r2SCAN run on cubic perovskite SrSnO3 finished: electron effective mass = 0.23 electron masses
r2SCAN run on Zr2CrWTa4C8 (P-1), -3% biaxial strain in the (001) plane finished: density of states within about 0.4 eV of the Fermi level = 0.273 states/eV per atom, spin polarisation near the Fermi level = -4.06 %, largest spin moment on one atom = 2.226 μB, energy relative to the unstrained cell = 42.65 meV/atom, mean in-plane stress, positive in tension = -21.04 GPa
PET-OMat-S (machine-learned potential) run on Sc5HfLi4 (P4/mmm) finished: lowest optical phonon at the zone centre (negative if imaginary) = 43.66 cm⁻¹
PET-OMAD-S (machine-learned potential) run on Ba2AlGaSn2H2 (P3m1), +2.25% uniaxial strain along [0001], other dimensions held finished: energy relative to the unstrained cell = 1.615 meV/atom, uniaxial stress, positive in tension = 0.970 GPa
HSE06 run on Nb2PtAg3 (Pmm2) (remark: doubtful: it includes the strain energy of another functional's geometry) finished: formation energy = 0.03 eV per atom
PBEsol run on Nb3MoAl4 (Pmm2) finished: density = 6.075 g/cm³, mean distance to the nearest neighbour = 2.720 Å
LAK run on A15 Mo3Ge (Pm-3n), at 1.5 GPa finished: theoretical band gap = 0.00 eV; vs experimental value: Mo3Ge (Pm-3n) at ambient pressure: band gap 0 eV (a metal, no gap)
PBEsol run on NbInF3 (Pm-3m) (remark: doubtful: the cell is unstable against strain in DFT) finished: elastic constant C11 = 147.7 GPa, elastic constant C12 = 70.32 GPa, elastic constant C44 = -29.10 GPa